First-principles data

Compound, Symmetry, Case, Functional, Remark, Cell volume per atom [Å^3/atom], observed
GaAlP2, R3m, +1.2% biaxial strain parallel to (0001), GFN1-xTB (tight binding), -, 22.3, -
cubic CaF2, -, under uniaxial strain of +1% in the [001] direction, revPBE+D3(BJ), -, 14.1, "unstrained CaF2 (Fm-3m): volume = 13.50 Å³/atom (100 K, diffraction)"
Zr3NbC4, R-3m, +1% biaxial strain parallel to (0001), PBEsol, -, 12.4, -
Nb6CN5, P2/m, -, PET-OMat-S (machine-learned potential), -, 11.2, -
CdCu3S4, P3m1, -, SevenNet-0 (machine-learned potential), -, 19.4, -
trigonal Te, P3221, at 1.5 GPa, SevenNet-l3i5+D3(BJ) (machine-learned potential), doubtful: this method may have relaxed the cell to another structure than the given one, 30.2, Te (P3121) at ambient pressure: volume = 33.94 Å³/atom (diffraction)
Tl3ScF6, Fm-3m, -, PBE, -, 20.5, -
α-Ta, -, -, MS2, -, 17.6, volume = 18.01 Å³/atom (diffraction)